First-principles data

| crystal | space group | case | expt. | theory | remark | result |
|---|---|---|---|---|---|---|
| FePtNi6 | P4/mmm | -4.5% biaxial strain in the (001) plane, other dimensions held | - | DFT (PBEsol) | - | magnetic moment 0.8 Bohr magnetons per atom |
| NiPt | R-3m | - | Ni0.5Pt0.5 (alloy, Fm-3m): ordered moment 0.28 μB (for Ni, magnetic diffuse neutron scattering) | SCAN | - | density of states N(E) averaged over approximately EF ± 0.2 eV 0.381 states/eV per atom; average vF 7.649 10⁵ m/s; spin polarization near the Fermi level -8.27 %; maximum local spin moment 1.088 μB |
| rhombohedral NaAsF6 | R-3 | - | - | DFT (PBEsol) | doubtful | average volume per atom 14 Å³/atom |
| CdZnTe2 | R3m | -1.2% biaxial strain in the (0001) plane | - | bond-order (force field) | without LO-TO splitting | ω_max(Γ) 229 cm⁻¹ |
| AuGaNCl | R3m | - | - | PET-OMAD-S (machine-learned potential) | without LO-TO splitting | ω_max(Γ) 615 cm⁻¹ |
| zinc tungstate (ZnWO4) | F-43m | on the lattice of ZnTeO4 | - | DFT (PBEsol) | - | calculated Eg^dir 5.078 eV |
| AgCu2N | P4/mmm | - | - | DFT (PBEsol) | - | E_f 0.4 eV per atom |
| HfZrTi2O8 | P-4m2 | -2.4% biaxial strain in the (110) plane | - | PET-OMAD-S (machine-learned potential) | - | average volume per atom 12 Å³/atom |